At the HSE06 level, Al2In2Cu4S6TeSe (No. 1) (at p = 1.5 GPa) shows a calculated bandgap of 1.90 eV. According to HSE06, Cs2NaMnH6 (P-3m1) (+1.5% biaxial strain in the (0001) plane) (remark: doubtful: the k-points may have missed a band edge, or a crossing of bands) has a calculated bandgap of 2.63 eV. At the HSE06 level, NbV5 (Cmmm) (-1% biaxial strain in the (001) plane) shows a calculated bandgap of 0.00 eV. According to LDA, CuPt7 (No. 225) (at p = 10 GPa) has a calculated bandgap of 0.00 eV. At the HSE06 level, NiAs-type TiSe (P63/mmc) (at 3 GPa) shows a calculated bandgap of 0.00 eV. At the HSE06 level, manganese aluminum (No. 221) (-0.75% strain applied along the [111] axis) shows a calculated bandgap of 0.00 eV. According to PBE0-1/3, murdochite-type MnMg6O8 (+0.5% strain applied along the [001] axis) has a calculated bandgap of 5.79 eV. According to LDA, Ti2ZrGeO8 (No. 8) has a calculated bandgap of 2.52 eV. At the PBEsol level, GaZn3Ni4Mn4Nb4 (No. 215) shows a calculated bandgap of 0.00 eV. According to HSE06, Zn4C (No. 221) has a calculated bandgap of 0.00 eV. At the B3LYP level, Mg2Ca2SiGe (No. 26) (remark: doubtful) shows a calculated bandgap of 0.81 eV. At the DSH level, RhRb3H6 (No. 225) (at p = 6 GPa) shows a calculated bandgap of 6.35 eV. At the MS-B86bl level, Al3PtTi2 (No. 194) ((0001) plane strained biaxially by +2%) shows a calculated bandgap of 0.00 eV. According to HSE06, SnK2SeTe (No. 11) has a calculated bandgap of 1.28 eV. According to OFR2, POCl3 (Pmn21) (at 3 GPa) has a calculated bandgap of 4.82 eV. At the SOGGA11-X level, B2 strontium sulphide shows a calculated bandgap of 4.43 eV. When SrS (Fm-3m) is measured, the band gap is 4.1 eV (298 K). At the HSE06+D3(BJ) level, ordered NbSe0.75S1.25 (No. 156) shows a calculated bandgap of 0.00 eV. At the LDA level, Pd15AgSn4 (P4/mmm) shows a calculated bandgap of 0.00 eV. According to r²SCAN, ordered CoGe0.5Si0.5 (No. 51) has a calculated bandgap of 0.00 eV. At the PBEsol level, FeCoNi3 (R3m) (at 8 GPa) shows a calculated bandgap of 0.00 eV. According to M06-SX, AlHg2NaS4 (No. 121) has a calculated bandgap of 2.21 eV. At the optB86b-vdW level, In2Y2La2O (No. 139) shows a calculated bandgap of 0.00 eV. According to MS2, AlRuKH6 (No. 149) has a calculated bandgap of 2.55 eV. According to HSE03, Hf3Ge2 (P4/mbm) (at 10 GPa) has a calculated bandgap of 0.00 eV. In the lab, Hf3Ge2 (P4/mbm) at ambient pressure shows a band gap of 0 eV (metallic, no gap). According to PBEsol, Ga2V4GeC (No. 164) has a calculated bandgap of 0.00 eV. At the HSE06 level, Ti4O5 (No. 87) ((001) plane strained biaxially by +2%) shows a calculated bandgap of 0.00 eV. According to rev-vdW-DF2, Li2MoTe4 (I-42m) (at 4 GPa) has a calculated bandgap of 0.00 eV. According to LDA, VSiSe (No. 129) has a calculated bandgap of 0.00 eV. At the r²SCAN+rVV10 level, Nb2ReSe4Te2 (P3m1) shows a calculated bandgap of 0.00 eV. According to r²SCAN+rVV10, WMoPd4 (P4/mmm) (+4.5% shear strain between [001] and [110]) has a calculated bandgap of 0.00 eV. At the SG4 level, SnWS3Se (C2/m) shows a calculated bandgap of 0.00 eV. At the HSE06 level, Fe5ZrSc4 (No. 123) (remark: doubtful: it relaxed to a cell whose proportions differ from the given one's by over 8%) shows a calculated bandgap of 0.00 eV.